DFT-PBE run on ordered Ga0.25Al0.75P0.25Sb0.25As0.5 in Amm2 finished: longest Al bond length in the first coordination shell = 2.625 Å
PBE0@PBE run on Ge2SiN4 in R3m finished: computed Eg = 3.76 eV
DFT-PBE run on CdZnO2 in R3m, +2% biaxial strain in the (0001) plane (remark: doubtful: the gap is so narrow that the bands may be crossed or inverted) finished: computed direct gap Eg,dir = 0.047 eV
DFT-PBEsol run on GdScFe4 in F-43m, external pressure of 6 GPa (remark: not the ground state) finished: density of states within about 0.2 eV of the Fermi energy = 0.927 states/eV per atom, spin polarization P close to the Fermi level = -10.05 %, maximum local spin moment = 6.653 Bohr magnetons
GLLB-SC run on Y3NbO7 in Cmmm, at 5 GPa finished: reciprocal of the direction-averaged inverse hole effective mass = 1.952 m_e
DFT-PBE run on NaNO3 in R32, +6.75% shear strain between [1-100] and [0001] (remark: without LO-TO splitting) finished: highest phonon wavenumber at q = 0 (without LO–TO splitting) = 1344 cm^-1; vs lab value: NaNO3 (R-3c): highest zone-centre phonon 1384 cm⁻¹ (powder, film, micro-Raman)
PBE+D4 run on potassium diiodoargentate(I) in P-3m1 finished: reciprocal of the direction-averaged inverse hole effective mass = 0.811 m_e
DFT-PBEsol run on Pb3Zn2SeTe4 in C2/m, +1.6% strain applied along the [100] axis finished: strain energy per atom = 0.269 meV/atom, uniaxial stress (tension positive) = 0.177 GPa
DFT-PBEsol run on Mg3CuS4 in P-6m2 finished: ρ_calc = 2.760 g cm⁻³, average distance from each atom to its closest neighbor = 2.444 Å, cell parameter a = 4.232 Å, c = 10.26 Å, mean distance d_avg of the 5 nearest atoms from the Cu site = 2.451 Å
MS2 run on ScAl2BSb4 in P3m1 (remark: doubtful: it includes the strain energy of another functional's geometry) finished: ΔEf = 0.07 eV/atom
PBE+D3(BJ) run on W3ReS2Se6 in Pm, biaxial ε∥ = +1%, (001) plane finished: longest S bond length in the first coordination shell = 2.426 Å, strain perpendicular to the (001) plane = -0.491 %
DFT (r2SCAN) run on HfSn3Se6S2, 2D sheet, under an in-plane biaxial strain of +0.75% (remark: doubtful) finished: reciprocal of the direction-averaged inverse hole effective mass = 0.486 m_e
DFT-PBEsol run on Fe3CoPt3Ni5 in Pmmm finished: density of states within about 0.4 eV of the Fermi energy = 0.893 states/eV per atom, spin polarization P close to the Fermi level = -49.33 %, maximum local spin moment = 2.970 Bohr magnetons
PET-OMAD-S (machine-learned potential) run on InAl2As2Bi in P3m1 finished: ΔEf = -0.15 eV/atom
DFT-PBEsol run on B3 zinc monoxide, biaxial ε∥ = -1.5%, (110) plane finished: volume per atom = 11.7 Å3/atom; vs lab value: unstrained ZnO (P63mc): volume 11.90 Å³/atom (298 K, diffraction)
AM05 run on W2MoGe2Si4 in Cm finished: density of states within about 0.2 eV of the Fermi energy = 0.131 states/eV per atom
DFT (r2SCAN) run on Bi2Te3, sheet finished: EA = 4.42 eV
revPBE run on niobium(III) nitride in P63mc (remark: doubtful: it includes the strain energy of another functional's geometry) finished: ΔEf = -0.66 eV/atom; vs lab value: NbN (phase not stated): formation enthalpy -237.7 kJ/mol, or -1.232 eV/atom (298 K)
DFT-PBE run on Mo4CoNi in R-3m, at 1.5 GPa finished: volume per atom = 15.4 Å3/atom
DFT-PBEsol run on In3Ga5N8 in Pm, +1.5% biaxial strain in the (001) plane finished: strain energy per atom = 5.287 meV/atom, mean in-plane stress (negative in compression) = 4.489 GPa
PBE+U run on EuSb2S4 in Pnma finished: cell parameter a = 11.63 Å, b-axis length = 4.069 Å, c = 14.59 Å
DFT (r2SCAN) run on CsTaS3 in P63mc finished: cell parameter a = 7.416 Å, c = 6.040 Å, ρ_calc = 4.734 g cm⁻³, average distance from each atom to its closest neighbor = 2.593 Å, min. Cs–1NN distance = 3.712 Å, longest Cs bond length in the first coordination shell = 3.806 Å
GFN1-xTB (tight binding) run on alpha-gallium sesquioxide in R-3c, -1% strain applied along the [0001] axis finished: volume per atom = 10.4 Å3/atom; vs lab value: unstrained Ga2O3 (C2/m): volume 10.44 Å³/atom (273 K, diffraction)
SevenNet-l3i5+D3(BJ) (machine-learned potential) run on ordered AlP0.5As0.5 in R3m finished: lowest Γ-point phonon frequency excluding acoustic modes (imaginary reported as negative) = 85.77 cm^-1